Simulation summary

PtPdSi<sub>2</sub> [#31] | DFT (r2SCAN) | unit cell dimension a 3.564 Å | length of lattice vector b 5.578 Å | cell parameter along the c axis 6.015 Å
ordered SnS<sub>0.25</sub>Se<sub>1.75</sub> [#6] | r2SCAN+D3(BJ) | unit cell dimension a 6.593 Å | length of lattice vector b 3.809 Å | cell parameter along the c axis 12.37 Å
MgCl<sub>2</sub>, two-dimensional crystal | DFT (PBEsol) | unit cell dimension a 3.613 Å | mean nearest-neighbour distance 2.497 Å | geometric thickness (center to center of the outermost atoms) 2.744 Å | average bond length from Cl to its 3 closest atoms 2.497 Å
Co<sub>4</sub>NiSi<sub>10</sub> [#2], Au on the Co site (site 2 of 2), 1 in 8 | DFT (PBE) | unit cell dimension a 3.834 Å | length of lattice vector b 6.646 Å | cell parameter along the c axis 8.600 Å | average nearest-neighbor distance at the 8-coordinate dopant site 2.530 Å | relative change in volume per atom 3.381 %
Pt<sub>2</sub>S<sub>2</sub>SeTe [#156], Cl on the Se site, 1 in 4 | rev-vdW-DF2 | unit cell dimension a 3.774 Å | cell parameter along the c axis 9.747 Å | average nearest-neighbor distance at the 3-coordinate dopant site 2.567 Å | relative change in volume per atom 0.129 %
Zr4MoC5 [R-3m] | DFT (PBE) | unit cell dimension a 3.277 Å | cell parameter along the c axis 40.14 Å
perovskite KMgF3 [Pm-3m], Zn substituting for Mg, 1 in 7 | DFT (PBEsol) | unit cell dimension a 3.995 Å | average nearest-neighbor distance at the 6-coordinate dopant site 2.031 Å | relative change in volume per atom 0.787 %
Ti2PdZn [P4/mmm], Pt substituting for Pd, under -1% of biaxial strain in the (001) plane, 1 in 8 | DFT (PBEsol) | unit cell dimension a 3.157 Å | cell parameter along the c axis 6.039 Å | average nearest-neighbor distance at the 14-coordinate dopant site 2.883 Å | relative change in volume per atom 0.015 %
Mg2Pb [Fm-3m] | DFT (PBE) | unit cell dimension a 6.915 Å | ρ 5.138 g/cm³ | mean nearest-neighbour distance 2.994 Å | shortest interatomic distance d<sub>min</sub> 2.994 Å; vs measured: a = 6.836 Å (antifluorite, 298 K), density 5.1 g/cm³ (antifluorite)
rutile-type SiO<sub>2</sub> | DFT (PBEsol) | unit cell dimension a 4.196 Å | cell parameter along the c axis 2.679 Å; vs measured: a = 4.18, c = 2.668 Å (rutile type, single crystal, single-crystal XRD)
M-YTaO4 [C2/c], Ti substituting for Y, 12.5% Ti | DFT (PBE) | unit cell dimension a 6.975 Å | length of lattice vector b 11.02 Å | cell parameter along the c axis 5.066 Å | average nearest-neighbor distance at the 8-coordinate dopant site 2.279 Å | relative change in volume per atom -1.724 %
Ta<sub>2</sub>TiC<sub>3</sub> [#164], N on the C site (next to 3 Ta and 3 Ti), 1 in 12 | DFT (PBEsol) | unit cell dimension a 3.108 Å | cell parameter along the c axis 7.580 Å | average nearest-neighbor distance at the 6-coordinate dopant site 2.200 Å | relative change in volume per atom -0.405 %